First-principles data

Cu2NiPd7 in Amm2 by DFT (PBEsol) → cell volume per atom 13.6 Å^3/atom
CaO3Pt in P6322 by SevenNet-0 (machine-learned potential) → cell volume per atom 14.2 Å^3/atom; vs observed: CaO3Pt (Cmcm): volume = 11.40 Å³/atom (diffraction)
AuCu2La4Ru in Pmm2 by DFT (PBEsol) → polycrystalline longitudinal elastic wave velocity vl 3.219 km s⁻¹, isotropic aggregate VS 1.430 km s⁻¹, elastic Debye temperature θD 165.7 K
F6GeSr in P312 by hybrid DFT (HSE06) → cell volume per atom 15.7 Å^3/atom
As2Ba3Ca3P4 in P-62m, neutral As_i, 36 atoms per supercell, pure elements as reference by SOGGA (remark: doubtful: it includes the strain energy of another functional's geometry) → E_form 0.64 eV
Pb6SeTe5 in Pmmm, Sb_Te (site 3 of 3), 1 of 10 replaced by hybrid DFT (HSE06) → calculated widest gap in the density of states around EF 0.663 eV, calculated occupied-unoccupied gap 0.000 eV
BiCa2MgSb in Cmc21, (1 0 0) facet, slab thickness = 9.4 Å by hybrid DFT (HSE06) → calculated band gap 0.79 eV
Cd2Se2Te3Zn3 in Cm by hybrid DFT (HSE06) → calculated widest gap in the density of states around EF 1.797 eV, calculated occupied-unoccupied gap 1.797 eV